Simulation summary

GaLaTe3 in Cmcm, #63 by r2SCAN+rVV10 -> average volume per atom 33.4 Å^3/atom
Mg2Y2BaC3 in P-1, #2 by DFT (r2SCAN) (remark: the magnetic order is undecided) -> maximum atomic magnetic moment μ_max 0.04 μ_B, unsigned degree of spin polarisation at EF 4 %
Tc3AlCu3LaO12 in R-3, #148 by hybrid DFT (HSE06) -> theoretical min. direct gap 2.60 eV, calculated density 6.73 g/cc, energy relative to competing phases 3 meV atom⁻¹
Sn2Al3Nb15(310) in P42/m, #84 by DFT (r2SCAN) -> specific surface energy 2.26 J/m²
BaHfSe3 in Pnma by DFT (r2SCAN) -> ε∞ (r2SCAN) 7.53
Co5SiP2 in P4/nmm, #129 by r2SCAN+rVV10 (remark: the magnetic order is undecided) -> net spin moment 0.01 μB per atom
Tl3In2O10H5 in Pmn21, #31 by r2SCAN+rVV10 -> average volume per atom 10.7 Å^3/atom
InLa3O6 in R-3, #148 by derived from the RPA on the volume (on r2SCAN's orbitals) -> RPA mass density 6.18 g/cc
Mg4CaTe5 in I-4, #82 by r2SCAN+rVV10 (remark: the crystal is unstable) -> energy change ΔE on separating out solid tellurium 1.86 eV per Te atom
Fe5WB2 in I4/mcm, #140 by DFT (r2SCAN) -> maximum atomic magnetic moment μ_max 2.47 μ_B, volume magnetization μ0M 0.00 T, unsigned degree of spin polarisation at EF 0.00 %, energy of the lowest non-ferromagnetic order relative to the ferromagnetic state -46 meV per magnetic atom
GaNbO3 in Pc by DFT (r2SCAN) -> average volume per atom 13.1 Å^3/atom
Ga2SiO5 in Pnma, #62 by DFT (r2SCAN) -> calculated density 4.57 g/cc, energy relative to competing phases 18 meV atom⁻¹, atomization energy per atom 5.49 eV per atom
Ga3NiLa4 in Pmm2, #25 by DFT (r2SCAN) -> E_f -0.56 eV per atom
NbAlPtO6 in P21212, #18 by DFT (r2SCAN) -> average volume per atom 10.5 Å^3/atom
Mn3Y2S3Cl6 in R-3c, #167 by DFT (r2SCAN) -> calculated density 2.72 g/cc, atomization energy per atom 4.31 eV per atom
Fe4CoBe2Si in I4/mcm by DFT (r2SCAN) -> calculated density 6.52 g/cc, energy relative to competing phases 93 meV atom⁻¹, atomization energy per atom 4.62 eV per atom, DOS at the Fermi level 0.55 per eV per atom
HfSi6 in Immm by DFT (r2SCAN) -> average volume per atom 16.2 Å^3/atom
chi-Co3W, non-spin-polarized by DFT (r2SCAN) -> E_f 0.14 eV per atom
Pd3Si2S6 in R-3m, #166 by rev-vdW-DF2 -> calculated density 3.19 g/cc, energy relative to competing phases 149 meV atom⁻¹
YIn(BO3)2 in R-3 by DFT (r2SCAN) -> net spin moment 0.00 μB per atom
K3Mn5Al2TiO16 in P1 by r2SCAN+rVV10 (remark: the magnetic order is undecided) -> maximum atomic magnetic moment μ_max 3.14 μ_B, volume magnetization μ0M 0.26 T, energy of the lowest non-ferromagnetic order relative to the ferromagnetic state -16 meV per magnetic atom
Ni2Y2S5 in P4/mmm, #123 by r2SCAN+rVV10 -> calculated density 4.01 g/cc, energy relative to competing phases 285 meV atom⁻¹, atomization energy per atom 5.05 eV per atom, DOS at the Fermi level 0.46 per eV per atom
C11b NbSi2 by DFT (r2SCAN) -> K0 180 GPa [experimental value: NbSi2 (P6222): bulk modulus = 191.5 GPa (single crystal, resonant ultrasound spectroscopy)]
V2TiO6 in P2/c, #13 by r2SCAN+U (remark: the magnetic order is undecided) -> maximum atomic magnetic moment μ_max 0.83 μ_B, volume magnetization μ0M 0.22 T, energy of the lowest non-ferromagnetic order relative to the ferromagnetic state 0.0 meV per magnetic atom
Ca2BN2H in Pnma, #62 by DFT (r2SCAN) -> G 27 GPa, Young modulus 71 GPa
Sr2La2Mn3AlSi4B12 in C2 by DFT (r2SCAN) -> maximum atomic magnetic moment μ_max 3.58 μ_B, volume magnetization μ0M 0.00 T, unsigned degree of spin polarisation at EF 0.00 %, energy of the lowest non-ferromagnetic order relative to the ferromagnetic state -102.9 meV per magnetic atom
MoWV2 in F-43m, #216 by DFT (r2SCAN) -> E_f -0.09 eV per atom
InGdO2 in P-3m1, #164 by DFT (r2SCAN) -> E_f -2.63 eV per atom
Al2MnBe2Li2O7 in P3m1, #156 by r2SCAN+U -> K0 159 GPa
W2FeSn in P2/m by DFT (r2SCAN) (remark: the magnetic order is undecided) -> maximum atomic magnetic moment μ_max 2.65 μ_B, volume magnetization μ0M 0.41 T, unsigned degree of spin polarisation at EF 7 %, energy of the lowest non-ferromagnetic order relative to the ferromagnetic state 0.0 meV per magnetic atom
TiTeF8 in P21/c, #14 by r2SCAN+rVV10 -> E_f -2.96 eV per atom
IrRh4Zr(151) in Cmmm, #65 by DFT (r2SCAN) -> specific surface energy 2.39 J/m²